BaCu$_{2}$GeS$_{4}$ in #152, -0.8% equibiaxial strain in (0001); r²SCAN (remark: without LO-TO splitting); ω$_{max}$(Γ) 393 cm^-1
HfPt$_{3}$S$_{8}$ in #164, +1.5% equibiaxial strain in (0001); rVV10 (remark: without LO-TO splitting); ω$_{max}$(Γ) 316 cm^-1
Se$_{2}$Ti in #136; r²SCAN (remark: without LO-TO splitting); ω$_{max}$(Γ) 313 cm^-1
Al$_{3}$As$_{2}$In$_{4}$Sb$_{5}$ in #160; GGA-PBEsol (remark: without LO-TO splitting); ω$_{max}$(Γ) 343 cm^-1
CuHg$_{7}$ in #69, lattice parameters set to Ag$_{7}$Cu values; PET-OMAD-S (machine-learned potential) (remark: without LO-TO splitting); ω$_{max}$(Γ) 192 cm^-1
Fe3Si in Fm-3m; PET-OMat-S (machine-learned potential) (remark: without LO-TO splitting); ω$_{max}$(Γ) 337 cm^-1
AsCu$_{3}$Se$_{4}$ in #121, +1.6% uniaxial strain parallel to [001]; GGA-PBEsol (remark: without LO-TO splitting); ω$_{max}$(Γ) 223 cm^-1
chalcopyrite CuGaSe$_{2}$ in #122, (110)-plane biaxial strain: +2.25%, cell clamped out of plane; PET-OMat-S+D3(BJ) (machine-learned potential) (remark: without LO-TO splitting); ω$_{max}$(Γ) 229 cm^-1; vs expt.: unstrained CuGaSe2 (I-42d): highest zone-centre phonon = 257 cm⁻¹ (polarised infrared reflectivity)
NbW$_{2}$ in #65, lattice parameters set to W$_{2}$Re values; PET-OMat-S (machine-learned potential) (remark: without LO-TO splitting); ω$_{max}$(Γ) 284 cm^-1
PdTi$_{5}$ in #123; GGA-PBEsol (remark: without LO-TO splitting); ω$_{max}$(Γ) 269 cm^-1
AuNbTi in #129, +2.4% uniaxial strain parallel to [100]; r²SCAN (remark: without LO-TO splitting); ω$_{max}$(Γ) 243 cm^-1
LaIrZn in P-6m2; rev-vdW-DF2 (remark: without LO-TO splitting); ω$_{max}$(Γ) 201 cm^-1
Bi$_{2}$PdPt$_{2}$ in #166, +1% equibiaxial strain in (0001); HSE06 (remark: without LO-TO splitting); ω$_{max}$(Γ) 165 cm^-1
AgScSe$_{2}$ in #160, -1.5% uniaxial strain parallel to [0001]; r²SCAN (remark: without LO-TO splitting); ω$_{max}$(Γ) 279 cm^-1
ordered Sr$_{0.75}$Ca$_{0.25}$S in #221; r²SCAN (remark: without LO-TO splitting); ω$_{max}$(Γ) 236 cm^-1
GeTi$_{3}$ in #221; GGA-PBEsol (remark: without LO-TO splitting); ω$_{max}$(Γ) 245 cm^-1
TlAsTe2 in R3m; r²SCAN (remark: without LO-TO splitting); ω$_{max}$(Γ) 173 cm^-1
Y2ZrN3 in P-3m1; GGA-PBEsol (remark: without LO-TO splitting); ω$_{max}$(Γ) 507 cm^-1
Pb$_{6}$SSe$_{5}$ in #12, -1% equibiaxial strain in (100); HSE06 (remark: without LO-TO splitting); ω$_{max}$(Γ) 169 cm^-1
MgCd3S3Te in Pmn21, on the lattice of MgHg3S3Te; HSE06 (remark: without LO-TO splitting); ω$_{max}$(Γ) 328 cm^-1
HRhTe$_{2}$ in #31; HSE06+D3(BJ) (remark: without LO-TO splitting); ω$_{max}$(Γ) 2033 cm^-1
c-BP, +1% uniaxial strain parallel to [110]; BLYP (remark: without LO-TO splitting); ω$_{max}$(Γ) 774 cm^-1; vs expt.: unstrained BP (zinc blende, F-43m): highest zone-centre phonon = 794 cm⁻¹ (300 K, Raman scattering)
AgCu2PS4 in I-42m; r²SCAN (remark: without LO-TO splitting); ω$_{max}$(Γ) 476 cm^-1
Pb$_{2}$SSnTe$_{2}$ in #156, -1.6% equibiaxial strain in (0001); PET-OMat-S (machine-learned potential) (remark: without LO-TO splitting); ω$_{max}$(Γ) 171 cm^-1
Br$_{5}$ClCs$_{2}$Ge in #107; r²SCAN (remark: without LO-TO splitting); ω$_{max}$(Γ) 271 cm^-1
AlPd$_{3}$ in #221; r²SCAN (remark: without LO-TO splitting); ω$_{max}$(Γ) 232 cm^-1
AlN$_{2}$Y in #156; MACE-MPA-0 (machine-learned potential) (remark: without LO-TO splitting); ω$_{max}$(Γ) 653 cm^-1
ScSe$_{2}$Zn in #166; r²SCAN (remark: without LO-TO splitting); ω$_{max}$(Γ) 278 cm^-1
O$_{11}$Sb$_{2}$Ti$_{4}$ in #12; CAM-B3LYP (remark: without LO-TO splitting); ω$_{max}$(Γ) 958 cm^-1
Sr2YAgS4 in P2/m; GGA-PBEsol (remark: without LO-TO splitting); ω$_{max}$(Γ) 282 cm^-1
WGe2 in I4/mmm, +1% uniaxial strain along [110]; HSE06 (remark: without LO-TO splitting); ω$_{max}$(Γ) 283 cm^-1
Cs2AgAuTiS4 in C222, at 2 GPa; GGA-PBEsol (remark: without LO-TO splitting); ω$_{max}$(Γ) 409 cm^-1